We ran vdW-DF3-opt2 on SbTeI (C2/m, monoclinic) and found that its cell volume per atom is 35.1 Å3/atom. When it is measured, the volume is 34.63 Å³/atom (diffraction). When B20 OsSi is calculated with HSEsol, the cell volume per atom is 13.1 Å3/atom. Experimentally, it has a volume of 13.22 Å³/atom (diffraction). We ran MS2 on hexagonal FeGe and found that its lattice parameter a is 4.879 Å and its unit cell dimension c is 4.035 Å. When it is measured, a = 4.995, c = 4.053 Å (hexagonal B35 (CoSn-type) kagome, undistorted 1x1x1, single crystal, 300 K, single-crystal X-ray diffraction). When FeSi2 (Cmce) is calculated with r2SCAN+D4, the lattice parameter a is 9.779 Å, the lattice parameter b is 7.684 Å and the unit cell dimension c is 7.731 Å. Experimentally, FeSi2 (Cmce) has a = 9.879, b = 7.799, c = 7.839 Å (on the paper's own axes). We ran r2SCAN0 on brucite Mg(OH)2 (P-3m1) and found that its bulk elastic modulus is 55 GPa. Experiment gives it a bulk modulus of 36.7 GPa (brucite (CdI2-type, trigonal), single crystal, 300 K, Brillouin spectroscopy). When bcc K is calculated with vdW-DF-cx, the aggregate shear modulus is 1.28 GPa, the tensile modulus (isotropic) is 3.40 GPa, the effective isotropic Poisson ratio is 0.327, the second-order elastic constant C11 is 3.8 GPa, the second-order elastic constant C12 is 3.0 GPa and the second-order elastic constant C13 is 3.0 GPa. In experiments on it, the shear modulus is 1.3 GPa (bcc), the Young's modulus is 3.4 GPa, the Poisson's ratio is 0.35 (bcc, 298 K, annealed), the C11 is 3.7 GPa (bcc, single crystal, 298 K) and the C12 is 3.14 GPa (A2, single crystal, 298 K, adiabatic). We ran HSE06 on BeTe (F-43m) and found that its cell volume per atom is 22.3 Å3/atom. We ran LDA on Nd3Ni13B2 (P6/mmm, hexagonal) and found that its lattice parameter a is 4.905 Å and its unit cell dimension c is 10.680 Å. Experiment gives it a = 5.026, c = 10.959 Å (298 K). We ran vdW-DF3-opt2 on ThOSe (P4/nmm, tetragonal) and found that its formation energy from the elements is -3.08 eV atom⁻¹. We ran PBEsol on rock-salt SrO (Fm-3m, cubic) (based on the r2SCAN crystal structure) (remark: on the structure from r²SCAN) and found that its high-frequency dielectric constant is 3.86. As measured, it has an electronic permittivity of 3.46 (rocksalt). We ran HSE06 with spin-orbit coupling on weissbergite (TlSbS2) (geometry optimized at the r²SCAN+rVV10 level) and found that its calculated E_gap is 1.82 eV. In the lab, it shows a band gap of 1.54 eV (300 K, indirect, electroabsorption). When Ca2N (R-3m, rhombohedral) is calculated with r2SCAN+rVV10, the second-order elastic constant C33 is 59.4 GPa, the second-order elastic constant C44 is 3.5 GPa and the second-order elastic constant C66 is 39.4 GPa. When marcasite-type RuSb2 (Pnnm) is calculated with rev-vdW-DF2, the lattice parameter a is 5.995 Å, the lattice parameter b is 6.726 Å and the unit cell dimension c is 3.213 Å. As measured, it has a = 5.951, b = 6.674, c = 3.179 Å (X-ray diffraction, on the paper's own axes). We ran HSE06, corrected for spin-orbit coupling on orthorhombic I (Cmce) and found that its calculated minimum direct energy gap is 1.96 eV. In experiments on it, the band gap is 1.3 eV. We ran r2SCAN on MnV2O4 (Fd-3m) and found that its bulk elastic modulus is 176 GPa. We ran r2SCAN on CaV2O6 (C2/m) and found that its formation energy from the elements is -2.83 eV atom⁻¹. Measurements on CaV2O6 (C2/m) find a formation enthalpy of -2330 kJ/mol (298 K). When AlSb (F-43m) (on the r2SCAN+rVV10 structure) is calculated with G0W0@HSE06, the calculated E_gap is 2.09 eV. As measured, AlSb (F-43m) has a band gap of 1.6 eV (sphalerite, 298 K). We ran MS2 on HgCr2S4 (Fd-3m, cubic) and found that its net magnetization is 0.86 Bohr magnetons per atom. As measured, HgCr2S4 (Fd-3m) has a saturation moment per atom of 0.8571 μB (2 K, SQUID magnetometry). When karrooite (MgTi2O5) is calculated with revPBE, the cell volume per atom is 11.9 Å3/atom. Experiment gives MgTi2O5 (Cmcm) a volume of 11.37 Å³/atom (diffraction). When monoclinic Cu2GeS3 is calculated with optB88-vdW, the formation energy from the elements is -0.38 eV atom⁻¹. In experiments on it, the formation enthalpy is -214 kJ/mol (by electromotive force measurements). When Heusler Ni2MnSn is calculated with BLYP, the formation energy from the elements is -0.03 eV atom⁻¹. As measured, it has a formation enthalpy of -0.308 eV per atom (give or take 0.03, by high-temperature direct reaction calorimetry). When CdSiP2 (I-42d, tetragonal) is calculated with r2SCAN+rVV10, the aggregate shear modulus is 42.1 GPa, the tensile modulus (isotropic) is 109 GPa, the effective isotropic Poisson ratio is 0.289, the second-order elastic constant C11 is 129 GPa, the second-order elastic constant C12 is 61.4 GPa and the second-order elastic constant C13 is 69.6 GPa. We ran PBEsol on Ni3TeO6 (R3, rhombohedral) and found that its formation energy from the elements is -0.84 eV atom⁻¹. When Ni3TeO6 (R3) is measured, the formation enthalpy is -1265 kJ/mol (powder, 298 K, transpiration vapour pressure). We ran MS2 on Nb5Si3 (I4/mcm) and found that its lattice parameter a is 6.565 Å and its unit cell dimension c is 11.857 Å. In the lab, it shows a = 6.557, c = 11.86 Å (α, tetragonal).